| Formula | Symmetry | Case | Functional | Result | lab value |
|---|---|---|---|---|---|
| BeZn3O4 | I-42m, no. 121 | at a pressure of 2.5 GPa | PBEsol+D3(BJ) | theoretical smallest direct gap 1.602 eV | - |
| SrCaBi4O8 | Cm | +2.4% biaxial strain in the (100) plane | HISS | theoretical smallest direct gap 4.320 eV | - |
| Ti3N4 | C2/m, no. 12 | - | r²SCAN0 | theoretical smallest direct gap 2.134 eV | - |
| Sc2MgO4 | R3m, no. 160 | - | PBEsol0 | theoretical smallest direct gap 5.728 eV | - |
| InAsO4 | I41/a | on the lattice of BiAsO4 | HSE06@PBE | theoretical smallest direct gap 1.931 eV | - |
| chalcopyrite AgFeSe2 | I-42d, no. 122 | - | HSEsol | theoretical smallest direct gap 1.721 eV; largest spin moment on one atom 3.743 μB | - |
| MgCd2Zn5S8 | P3m1, no. 156 | - | LDA | theoretical smallest direct gap 1.413 eV | - |
| SnGe7Si4 | P1, no. 1 | +1.6% biaxial strain parallel to (001), zero out-of-plane strain | r2SCAN | theoretical smallest direct gap 0.280 eV | - |
| Cu2HgSiSeTe3 | Cm, no. 8 | uniaxial strain ε = -3.6% along [100] | HSE06 | theoretical smallest direct gap 0.882 eV; energy relative to the unstrained cell 7.536 meV/atom; uniaxial stress, positive in tension -2.360 GPa | - |
| c-BP | - | uniaxial strain ε = -3.6% along [001] | PBEsol | theoretical smallest direct gap 2.968 eV | BP (F-43m): smallest direct gap 4.25 eV (film, photo- and electroreflectance) |
| As2S3 | Pnma, no. 62 | - | optB88-vdW | theoretical smallest direct gap 1.124 eV | As2S3 (phase not stated): smallest direct gap 2.9 eV (single crystal, optical absorption and reflectivity) |
| YScAlN3 | P3m1 | +2.4% uniaxial strain along [1-100] | LAK | theoretical smallest direct gap 2.137 eV | - |